Computed values

## Sr2AlNbO6 in Fm-3m
r2SCAN results
a: 7.789 angstrom
theoretical density: 5.497 g/cc
average nearest-neighbor distance ⟨dNN⟩: 2.087 angstrom
shortest O–X distance (X in the first shell): 1.912 angstrom
distance from O to its farthest first-shell neighbor: 1.983 angstrom
expt.: a = 7.779 Å (295 K, X-ray powder diffraction)

## Co1 Si1 V1 in No. 216
r2SCAN results
a: 5.381 angstrom
theoretical density: 5.880 g/cc
average nearest-neighbor distance ⟨dNN⟩: 2.330 angstrom
shortest Co–X distance (X in the first shell): 2.330 angstrom
distance from Co to its farthest first-shell neighbor: 2.330 angstrom

## In2TeS in P1
r2SCAN+D3(BJ) results
a: 4.166 angstrom
unit-cell parameter b: 5.053 angstrom
unit-cell edge length c: 6.178 angstrom
theoretical density: 5.584 g/cc
average nearest-neighbor distance ⟨dNN⟩: 2.647 angstrom
mean bond length at the S site for 3-fold coordination: 2.588 angstrom

## Ge1 Sn1 in No. 12, pressure: 8 GPa
r2SCAN results
a: 13.77 angstrom
unit-cell parameter b: 4.175 angstrom
unit-cell edge length c: 7.242 angstrom
theoretical density: 6.193 g/cc
average nearest-neighbor distance ⟨dNN⟩: 2.469 angstrom
shortest Ge–X distance (X in the first shell): 2.381 angstrom